Simulation summary

When FeCo2Pd (P2/m) is calculated with optB86b-vdW, the density of states within about 0.2 eV of the Fermi level is 0.909 states/eV per atom, the mean Fermi velocity is 2.981 10⁵ m/s, the spin polarisation near the Fermi level is -68.75 % and the largest spin moment on one atom is 2.717 μB.

When WSbI (P-6m2) is calculated with rev-vdW-DF2, the density of states within about 0.2 eV of the Fermi level is 0.927 states/eV per atom.

We ran PBE on Fe2Co3Ni3 (Pmmm) and found that its density of states within about 0.2 eV of the Fermi level is 0.824 states/eV per atom, its spin polarisation near the Fermi level is -60.63 % and its largest spin moment on one atom is 2.737 μB.

When ordered Hf0.5Ti0.5Si2 (Amm2) (+3.6% shear strain between [010] and [100]) is calculated with r2SCAN+rVV10, the density of states within about 0.2 eV of the Fermi level is 0.221 states/eV per atom.

We ran PBE on B2 FeAl (+2% biaxial strain in the (001) plane) and found that its density of states within about 0.2 eV of the Fermi level is 1.149 states/eV per atom, its mean Fermi velocity is 2.881 10⁵ m/s, its spin polarisation near the Fermi level is -78.61 %, its largest spin moment on one atom is 0.783 μB, its energy relative to the unstrained cell is 6.228 meV/atom and its mean in-plane stress, positive in tension is 4.036 GPa. Measurements on unstrained FeAl (Pm-3m) find an ordered moment of 0 μB (for Fe).

We ran PBEsol on AlB2-type VB2 (P6/mmm) and found that its density of states within about 0.2 eV of the Fermi level is 0.394 states/eV per atom, its mean Fermi velocity is 4.983 10⁵ m/s, its Drude plasma energy (mean over directions) is 6.120 eV, its Drude plasma energy (in the basal plane) is 5.827 eV, its Drude plasma energy (along c) is 6.668 eV and its resistivity times mean free path, ρλ (mean over directions) is 7.110 10⁻¹⁶ Ω m².

We ran PBEsol on NbCr (R-3m) and found that its density of states within about 0.2 eV of the Fermi level is 1.059 states/eV per atom and its mean Fermi velocity is 4.523 10⁵ m/s.

When Mg2GeZnS4 (P4mm) is calculated with optB88-vdW, the density of states within about 0.2 eV of the Fermi level is 0.049 states/eV per atom.